Computed values

Q: What does r²SCAN give for a random substitutional alloy of (AgxCu1−x)2CdSiS4 (x = 0.625) (Pmn2_1, no. 31)?
A: The average volume per atom is 21.0 A^3/atom.

Q: What does r2SCAN+rVV10 give for BaCrC (P4/nmm)?
A: The average volume per atom is 22.2 A^3/atom.

Q: What does r2SCAN+rVV10 give for a random substitutional alloy of AlSb1−xAsx (x = 0.255) (F-43m, no. 216)?
A: The average volume per atom is 27.4 A^3/atom.

Q: What does r2SCAN+rVV10 give for IrPtBi4 (P2/m, no. 10)?
A: The average volume per atom is 25.9 A^3/atom.

Task: estimate the r2SCAN+rVV10 result for a random alloy of SnS0.25Te0.75 (Pnma).
Answer: average volume per atom 30.6 A^3/atom

Q: What does r2SCAN+rVV10 give for AmS2Br2 (C2/m)?
A: The average volume per atom is 29.8 A^3/atom.

Task: estimate the r2SCAN+rVV10 result for a random alloy of Ba0.762Ca2.238SnO (Pm-3m).
Answer: average volume per atom 24.8 A^3/atom

Q: What does r²SCAN give for a random substitutional alloy of Ti3Al0.75Ge0.25C2 (P6_3/mmc, no. 194)?
A: The average volume per atom is 12.6 A^3/atom.

Task: estimate the r²SCAN result for a random substitutional alloy of YxIn1−xTaO4 (x = 0.5) (P2/c, no. 13).
Answer: average volume per atom 12.4 A^3/atom

Task: estimate the r²SCAN result for U3TaC4 (P2/c, no. 13).
Answer: average volume per atom 14.1 A^3/atom

Q: What does r²SCAN give for Sc2ZrN2 (Immm, no. 71)?
A: The average volume per atom is 14.2 A^3/atom.

In experiments on ZrSe3 (P21/m), the volume is 23.74 Å³/atom (diffraction).
Q: What does r2SCAN+rVV10 give for ZrSe3 (P2_1/m, no. 11)?
A: The average volume per atom is 24.1 A^3/atom.

Q: What does r2SCAN+rVV10 give for Pt3Se4 (R-3m, no. 166)?
A: The average volume per atom is 20.0 A^3/atom.

Experiment gives SrVSi2O7 (Cmcm) a volume of 12.52 Å³/atom (diffraction).
Q: What does r2SCAN+U give for SrVSi2O7 (Cmcm)?
A: The average volume per atom is 12.4 A^3/atom.

Q: What does r2SCAN+rVV10 give for SrCaRu (C2/m, no. 12)?
A: The average volume per atom is 33.6 A^3/atom.

Task: estimate the r²SCAN result for a random substitutional alloy of Ti5Si0.75Ga2.25 (P6_3/mcm, no. 193).
Answer: average volume per atom 16.2 A^3/atom

Task: estimate the r2SCAN+rVV10 result for a random substitutional alloy of Sb2S0.75Se2.25 (Pnma, no. 62).
Answer: average volume per atom 27.1 A^3/atom

Q: What does r²SCAN give for a random substitutional alloy of BxIn1−xP (x = 0.967) (P6_3mc, no. 186)?
A: The average volume per atom is 12.0 A^3/atom.

Task: estimate the r²SCAN result for olivine-type CaMgGeO4.
Answer: average volume per atom 12.8 A^3/atom

Experimentally, Y5Fe2Te2 (Cmcm) has a volume of 25.20 Å³/atom (diffraction).
Task: estimate the r2SCAN+rVV10 result for Y5Fe2Te2 (Cmcm, no. 63).
Answer: average volume per atom 25.4 A^3/atom

Q: What does r2SCAN+rVV10 give for ordered Mg0.5Zn0.5Se (P-4m2, no. 115)?
A: The average volume per atom is 24.2 A^3/atom.

Q: What does r²SCAN give for Ca3V2O8 (C2/m, no. 12)?
A: The average volume per atom is 12.9 A^3/atom.

As measured, TaON (C2/m) has a volume of 13.51 Å³/atom (diffraction).
Q: What does r²SCAN give for TaON (C2/m, no. 12)?
A: The average volume per atom is 13.4 A^3/atom.

In the lab, LuPS4 (P21/c) shows a volume of 22.95 Å³/atom (diffraction).
Task: estimate the r2SCAN+rVV10 result for LuPS4 (P21/c).
Answer: average volume per atom 22.9 A^3/atom